Calculated properties

Task: estimate the PBEsol result for tetragonal TiCoPtGa in No. 119.
Answer: formation enthalpy -0.70 eV atom⁻¹

Q: What does RPA@r²SCAN give for hexagonal NaBrF2 in No. 194?
A: The formation enthalpy is -1.82 eV atom⁻¹.

Task: estimate the PBEsol result for trigonal Mg3Cd2HgS6 in No. 156.
Answer: formation enthalpy -0.96 eV atom⁻¹

Task: estimate the r2SCAN result for cubic LiYPtSn in No. 216.
Answer: formation enthalpy -1.01 eV atom⁻¹

Q: What does r²SCAN+SOC give for orthorhombic Cd2HgBeS4 in No. 25?
A: The formation enthalpy is -0.73 eV atom⁻¹.

Task: estimate the MS2 result for orthorhombic Cu2HgSiSe2S2 in No. 42 (remark: doubtful: it includes the strain energy of another functional's geometry).
Answer: formation enthalpy -0.29 eV atom⁻¹

Q: What does r2SCAN give for orthorhombic Zn2TiO4 in No. 74 (remark: doubtful: two programs disagree under PBEsol)?
A: The formation enthalpy is -2.34 eV atom⁻¹.
Experimentally, Zn2TiO4 (Fd-3m) has a formation enthalpy of -1650 kJ/mol (298 K, experimental value quoted from Kubaschewski's tables).

Task: estimate the r2SCAN result for tetragonal Ta2ZrC3 in No. 129.
Answer: formation enthalpy -0.85 eV atom⁻¹

Q: What does PBEsol give for cubic Cs2PbBr6 in No. 225?
A: The formation enthalpy is -1.27 eV atom⁻¹.

Task: estimate the r2SCAN result for cubic MgAuIn in No. 216.
Answer: formation enthalpy -0.47 eV atom⁻¹

Q: What does MACE-MPA-0 (machine-learned potential) give for orthorhombic YRhPtPd in No. 47?
A: The formation enthalpy is -0.75 eV atom⁻¹.

Q: What does SG4 give for monoclinic Be2SnGeBi2As2 in No. 5?
A: The formation enthalpy is 0.12 eV atom⁻¹.

Q: What does r2SCAN give for NaAg3TiS4 in P-43m?
A: The formation enthalpy is -0.84 eV atom⁻¹.

Task: estimate the LDA result for rhombohedral SrHfO3 in No. 148 (remark: doubtful: it includes the strain energy of another functional's geometry).
Answer: formation enthalpy -3.72 eV atom⁻¹
In experiments on SrHfO3 (monoclinic), the formation enthalpy is -1783.6 kJ/mol (298 K).

Q: What does rev-vdW-DF2 give for orthorhombic B5N3PAs in No. 44 (remark: doubtful: it includes the strain energy of another functional's geometry)?
A: The formation enthalpy is -0.38 eV atom⁻¹.

Q: What does SCAN+rVV10 give for tetragonal NaLiS in No. 131?
A: The formation enthalpy is -1.37 eV atom⁻¹.

Q: What does r2SCAN give for monoclinic La4BiAsSb2 in No. 10?
A: The formation enthalpy is -1.53 eV atom⁻¹.

Q: What does r²SCAN+D3(BJ) give for tetragonal SbTaO4 in No. 88 (remark: doubtful: it includes the strain energy of another functional's geometry)?
A: The formation enthalpy is -2.24 eV atom⁻¹.

Task: estimate the rev-vdW-DF2 result for chalcopyrite CuAlSe2 in I-42d (remark: doubtful: it includes the strain energy of another functional's geometry).
Answer: formation enthalpy -0.63 eV atom⁻¹

Q: What does PBEsol+D3(BJ) give for CsLiHgTe2 in Cmme (remark: doubtful: it includes the strain energy of another functional's geometry)?
A: The formation enthalpy is -0.67 eV atom⁻¹.

Q: What does PET-OMat-S (machine-learned potential) give for tetragonal SrCo2In2 in No. 139?
A: The formation enthalpy is 0.03 eV atom⁻¹.

Q: What does LDA give for RbBa2SbO in P4/mmm?
A: The formation enthalpy is -1.63 eV atom⁻¹.

Task: estimate the rev-vdW-DF2 result for Sr6SnO8 in Fm-3m (remark: doubtful: it includes the strain energy of another functional's geometry).
Answer: formation enthalpy -2.78 eV atom⁻¹

Q: What does r2SCAN give for hexagonal Ti4O2PSe in No. 187?
A: The formation enthalpy is -1.78 eV atom⁻¹.